| Compound | Space group | Case | experimental value | Theory | Result |
|---|---|---|---|---|---|
| Li3SbS4 | I-42m | - | - | DFT-HSE06 | calculated band gap 3.33 eV |
| orthorhombic Mn2SeS | Cmc2_1, #36 | - | - | r2SCAN+rVV10 | net magnetic moment 0.00 μB per atom |
| tetragonal Ba2ZnN2 | I4/mmm, #139 | - | - | DFT-r2SCAN | formation energy -0.61 eV per atom |
| triclinic CuNbO3F | P-1, #2 | - | - | DFT-r2SCAN | density 4.95 g/cm³; cohesive energy 5.58 eV/atom |
| monoclinic Cr2VF6 | P2_1/c, #14 | - | - | a test of r2SCAN+U's magnetic order (no splitting calculated) | mean altermagnetic splitting in HSE06 0.000 eV |
| orthorhombic ruthenium tetraphosphide | C222_1, #20 | - | RuP4 (P-1): volume 15.44 Å³/atom (diffraction) | r2SCAN+rVV10 | volume 15.4 Å³ per atom |
| orthorhombic NaMn2ScO4 | Cmmm, #65 | - | - | r2SCAN+U | volume 11.2 Å³ per atom |
| zircon-type lutetium orthophosphate | - | - | - | DFT-r2SCAN | electronic permittivity by r2SCAN 3.16 |
| orthorhombic Li2BaCdAs2 | Pmc2_1, #26 | - | - | DFT-r2SCAN | net magnetic moment 0.00 μB per atom |
| RbPbCl3 | Amm2 | - | - | r2SCAN+rVV10 | density 4.56 g/cm³; energy above competing phases 57 meV/atom; cohesive energy 3.33 eV/atom |
| tetragonal Mo5SiP2 | I4/mcm, #140 | - | - | DFT-PBE | formation energy -0.39 eV per atom |
| rhombohedral Co3S8 | R-3, #148 | - | - | DFT-r2SCAN | volume 15.0 Å³ per atom |
| monoclinic MnSn2F6 | C2/c, #15 | - | - | r2SCAN+U | net magnetic moment 0.00 μB per atom |
| Li2MgGa | Fm-3m | - | - | DFT-r2SCAN | density 2.74 g/cm³; energy above competing phases 45 meV/atom; cohesive energy 2.13 eV/atom; states at Fermi level 0.29 per eV per atom |
| orthorhombic Li4Ti3O8 | F222, #22 | - | - | r2SCAN+U | formation energy -2.92 eV per atom |
| tetragonal Ca3Cu2O4Cl2 | I4/mmm, #139 | - | - | r2SCAN+rVV10 | net magnetic moment 0.00 μB per atom |
| ThTiPO | P4/nmm | - | - | r2SCAN+rVV10 | volume 17.0 Å³ per atom |
| monoclinic calcium nitride | C2/m, #12 | - | Ca3N2 (Ia-3): formation enthalpy -0.911 eV/atom (298 K) | DFT-r2SCAN | formation energy -0.91 eV per atom |
| CrRhSbO6 | P42nm | - | - | r2SCAN+U | volume 10.7 Å³ per atom |
| tetragonal Ca2Fe7Ge5 | I4/mmm, #139 | - | - | DFT-PBEsol | formation energy -0.28 eV per atom |
| rhombohedral Na3AuS2 | R-3c, #167 | - | - | DFT-HSE06 | calculated band gap 3.41 eV |
| Mn2CoH7 | Imm2 | double counting: fixed, kelvin: 600 | - | PBEsol+DMFT at 600 K with a fixed double counting | magnetic ions' share of the states at the poorer edge of the gap by DMFT, taken as 0 if there is no gap or a wide band sets it 38 % |
| trigonal PbGe2O6 | P-31m, #162 | - | - | r2SCANh | calculated band gap 1.61 eV |
| orthorhombic NaMn4AsS3 | Pmm2, #25 | - | - | DFT-r2SCAN | formation energy -0.91 eV per atom |